ordered W1.5Mo1.5Pt (space group P-4m2), +1.2% biaxial strain in the (001) plane / DFT (PBEsol) / volume per atom 15 A^3/atom
Al3 Ir1 Mo12 (space group Fm-3) / DFT (r2SCAN) / volume per atom 15 A^3/atom
O8 Si3 Ti1 (space group P2/m), +1.5% biaxial strain in the (001) plane / DFT (PBEsol) / volume per atom 9 A^3/atom
Hf4MgC2As (space group P-6m2) / DFT (r2SCAN) / volume per atom 17 A^3/atom
Cd1 Mg4 Te8 Zn3 (space group C2) / DFT-LDA / volume per atom 31 A^3/atom
C3 Hf2 V2 (space group R3m) / DFT (r2SCAN) / volume per atom 12 A^3/atom
SrNiPdGe (space group P-6m2) / DFT (r2SCAN) / volume per atom 21 A^3/atom
P (space group Im-3m) / vdW-DF3-opt2 / volume per atom 14 A^3/atom; vs lab value: P (Cmce): volume 19.03 Å³/atom (293 K, diffraction)
B1 C1 Fe2 (space group P-6m2) / SevenNet-l3i5 (machine-learned potential) / volume per atom 8 A^3/atom
Co1 Pd2 (space group Cmcm) / DFT (PBEsol) / volume per atom 13 A^3/atom
C4H8N10S8 (space group P-1) / r²SCAN+D3(BJ) / volume per atom 13 A^3/atom
La1 Pd1 Si2 (space group Cmcm), +2.25% biaxial strain in the (001) plane / hybrid DFT (HSE06) / volume per atom 20 A^3/atom
Mg3 O1 Si1 (space group Pm-3m) / DFT (PBEsol) / volume per atom 15 A^3/atom
In3 La2 S6 Y1 (space group C2/m), +1.5% biaxial strain in the (010) plane / PET-OMat-S (machine-learned potential) / volume per atom 29 A^3/atom
HfZrMo2O10 (space group P-1) / hybrid DFT (HSE06) / volume per atom 17 A^3/atom
Na2 Nb1 O4 Tl1 (space group I-42m), +2% biaxial strain in the (110) plane / MACE-MPA-0+D3(BJ) (machine-learned potential) / volume per atom 17 A^3/atom
Br3 Cs1 Pb1 (space group P4/mbm), -3% uniaxial strain along [001] / DFT (PBEsol) / volume per atom 39 A^3/atom; vs lab value: unstrained Br3 Cs1 Pb1 (Pnma): volume 39.83 Å³/atom (diffraction)
Ge / WC / volume per atom 23 A^3/atom; vs lab value: volume 22.63 Å³/atom (298 K, diffraction)
PF3 (space group P63), at 2 GPa / rev-vdW-DF2 / volume per atom 15 A^3/atom
C1 Cl1 N1 (space group I4mm), at 4.5 GPa / HSE06+D3 / volume per atom 18 A^3/atom; vs lab value: C1 Cl1 N1 (Pmmn) at ambient pressure: volume 21.63 Å³/atom (diffraction)
C7 Si2 Sn5 (space group R3m) / r²SCAN+rVV10 / volume per atom 14 A^3/atom
C6 Hf2 Si3 W1 (space group P3m1) / PET-OMat-S (machine-learned potential) / volume per atom 13 A^3/atom
Ge2Bi2S5 (space group P-3m1), -1.2% biaxial strain in the (0001) plane / rev-vdW-DF2 / volume per atom 23 A^3/atom
Mo6 Pd1 Rh1 (space group Pm-3) / OFR2 / volume per atom 15 A^3/atom